[r²SCAN] cubic Gd1 In1 Pt4(110) surface (space group No. 216): surface energy = 1.41 J/m2
[HSE06] cubic Ca3 F3 N1 (space group No. 221): net moment = 0.00 μB/atom
[r²SCAN] orthorhombic LaInO3 (space group Pnma): volume = 14.1 Å³/atom; vs experiment: volume = 13.97 Å³/atom (295 K, diffraction)
[r²SCAN] rhombohedral Gd1 Na1 S2 (space group No. 166): bulk modulus = 48 GPa
[HSE06] tetragonal Cd1 Mg1 P4 Sn2 (space group No. 82): calculated least direct gap = 1.67 eV, calculated band gap with spin-orbit coupling = 1.66 eV
[r²SCAN] MgIn2GeO6 (space group R3), (01-12) surface (remark: may be polar): surface energy = 1.44 J/m2
[r²SCAN+rVV10] tetragonal As1 O4 Sc1(001) surface (space group No. 88): ionization energy = 8.14 eV
[r²SCAN+rVV10] cubic Cs2 Pb2 Te3(413) surface (space group No. 199) (remark: may be polar): surface energy = 0.24 J/m2
[r²SCAN] monoclinic O8 Sn1 Zr3 (space group No. 3): sphericity of the equilibrium shape = 0.931
[the study of adsorption in HSE06 (starting from r²SCAN's structures)] monoclinic Al1 Cd1 Cu1 Te3(010) surface (space group No. 8): adsorption energy of CO by HSE06 = -0.46 eV
[r²SCAN+rVV10] orthorhombic Pt1 S2 Y4 (space group No. 63): energy of formation = -1.73 eV/atom
[HSE06] triclinic La2 Mg1 O12 Sr2 Ti3 (space group No. 1): net moment = 0.00 μB/atom
[DD-r²SCANH with spin-orbit coupling] triclinic Ag5 Au3 S4 (space group No. 1): excess of the least direct gap over the band gap by DD-r2SCANH = 0.04 eV
[r²SCAN] Er6CoTe2 (space group Amm2), (011) surface (remark: on the first side of (011), next to Er): barrier to splitting adsorbed NH3 in r2SCAN = 0.58 eV, transition-state energy for splitting NH3 in r2SCAN = -0.297 eV, energy of NH3's fragments side by side in r2SCAN = -2.48 eV
[r²SCAN] tetragonal Ge1 In2 Te1 (space group No. 122), neutral Te vacancy defect (Vac(Te)): change of the net moment by a vacancy = 0.00 μB
[HSE06] orthorhombic Cd7 Hf1 Sb16 (space group No. 23): calculated band gap = 0.00 eV
[r²SCAN] tetragonal As4 Cd1 Ge2 Zn1(101) surface (space group No. 82): surface energy = 0.63 J/m2
[r²SCAN] monoclinic O6 Rb1(20-1) surface (space group No. 15): surface energy = 0.14 J/m2
[r²SCAN+rVV10] hexagonal Ag1 Al3 Ca3 Ge2 (space group No. 189): elongation of the equilibrium shape = 1.17, flatness of the equilibrium shape = 1, share of the equilibrium shape on its main form of face = 29 %, mean surface energy of the equilibrium shape = 1.16 J/m², formation energy of a 5 nm particle = -0.367 eV per atom, sphericity of the equilibrium shape = 0.97
[r²SCAN] RbKCO3 (space group C2/c), (100) surface: surface energy = 0.40 J/m2
[r²SCAN+U] La3Fe5O12 garnet: largest atomic moment = 3.99 μB, magnetisation = 0.22 T, lead of parallel spins over the best other order = -195 meV per magnetic atom
[PBEsol] Hf2GeN (space group P63/mmc): density = 12.37 g/cm³, energy above competing phases = 77 meV/atom, states at Fermi level = 0.35 per eV per atom
[BEEF-vdW, on RPBE's structures] rhombohedral Dy2 S1 Se1(01-12) surface (space group No. 160): adsorption energy of N by BEEF-vdW = -0.92 eV
[r²SCAN] Fe5Pt (space group Cmmm): net moment = 2.44 μB/atom
[r²SCAN+rVV10] trigonal Pd6 S1 (space group No. 163): shear modulus = 35 GPa, Young's modulus = 99 GPa
[r²SCAN] orthorhombic Al2 Mg1 Pt1(170) surface (space group No. 63): work function = 3.78 eV
[r²SCAN+rVV10] monoclinic Ba1 In2 Sb4 (space group No. 14): volume = 37.2 Å³/atom
[the study of a defect (r²SCAN, against HSE06's band edges)] In3Ga5O12 (space group Ia-3d), interstitial P: defect's formation energy in mid-gap, under the growth that favours it = -1.75 eV, interstitial's formation energy in mid-gap, from its element = -3.08 eV
[r²SCAN] tetragonal Si3 W5(114) surface (space group No. 140): surface energy = 2.16 J/m2
[r²SCAN] orthorhombic Cu9 Ni2 Y3 (space group No. 71): energy of formation = -0.19 eV/atom
[r²SCAN] HfTaB4 (space group P6/mmm): volume = 9.5 Å³/atom
[r²SCAN] triclinic Ag2 C3 Se3 (space group No. 2): net moment = 0.00 μB/atom